Crystal	Space group	Method	Static dielectric constant ε_0	expt.
olivine-type NaGdGeO4	-	r2SCAN and HSE06	8.7	-
triclinic BaMo(BO3)2	P-1, no. 2	r2SCAN+U and HSE06	11.5	-
As2S3O12	P21/c	r2SCAN and r2SCAN+rVV10	7.6	-
NaLiSi2O5·2H2O	C2/c	r²SCAN	5.2	-
orthorhombic Cs2Ni3Se4	Fmmm, no. 69	r2SCAN and r2SCAN+rVV10	9.1	-
Mg2V2O7	P-1	r²SCAN	11.8	static permittivity 10.5 (polycrystal, microwave dielectric measurement)
monoclinic FeSn(PO4)2	P2_1/m, no. 11	r2SCAN+U and HSE06	7.2	-
orthorhombic Ca2CuO3	Immm, no. 71	PBEsol+U	15.8	-
monoclinic Na2SnO3	C2/c, no. 15	r²SCAN	8.8	-
monoclinic Li2Cu2TeO6	C2/m, no. 12	r2SCAN and HSE06	11.5	-
hexagonal MoS2	P-6m2, no. 187	r2SCAN and r2SCAN+rVV10	10.3	MoS2 (2H, P63/mmc): static permittivity 6.28 (along c, infrared reflectivity)
orthorhombic LiAuS	Fddd, no. 70	r²SCAN	10.0	-
triclinic MnAl2SeS3	P1, no. 1	r2SCAN and HSE06	7.2	-
rhombohedral CaNiPd3O8	R-3m, no. 166	r2SCAN+U and HSE06	9.0	-
rhombohedral Ca2LaBiO6	R-3, no. 148	r²SCAN	15.8	-
monoclinic InTeSe	P2_1/c, no. 14	r2SCAN and r2SCAN+rVV10	22.0	-
monoclinic SrHfV2O8	C2/m, no. 12	r²SCAN	13.9	-
monoclinic Ni3VO4(AsO4)	C2/m, no. 12	r2SCAN+U and HSE06	8.6	-
cubic BaSr3F8	Pm-3m, no. 221	r²SCAN	7.0	-
C8H6CdClN3O3S	P21	r2SCAN and r2SCAN+rVV10	4.5	-
orthorhombic BiO(IO3)	Pca2_1, no. 29	r2SCAN and r2SCAN+rVV10	28.3	-
monoclinic CuCo(PO4)2	P2_1/m, no. 11	r2SCAN+U and HSE06	9.1	-
Ba6BiP3	P21/m	r2SCAN and r2SCAN+rVV10	16.4	-
orthorhombic BiMg2VO6	Pnma, no. 62	r²SCAN	12.1	-
cubic Ca6HfO8	Fm-3m, no. 225	r²SCAN	12.4	-
ungemachite (K3Na8Fe(NO3)2(SO4)6·6H2O)	-	r2SCAN+U+rVV10 and HSE06	5.1	-
triclinic SrLa5F17	P1, no. 1	r²SCAN	14.0	-
SrLa2Se4	I-42d	r2SCAN and r2SCAN+rVV10	18.6	-
rhombohedral ZnAlPS	R3m, no. 160	r²SCAN	9.2	-
SrCu2O3	Cmmm	PBEsol+U	13.5	-
monoclinic Ca3MnO4	C2/m, no. 12	r2SCAN+U and HSE06	18.5	-
Fe2P-type BaCl2	-	r2SCAN and r2SCAN+rVV10	9.6	BaCl2 (Pnma): static permittivity 11.4 (293 K, anhydrous, at 60 MHz)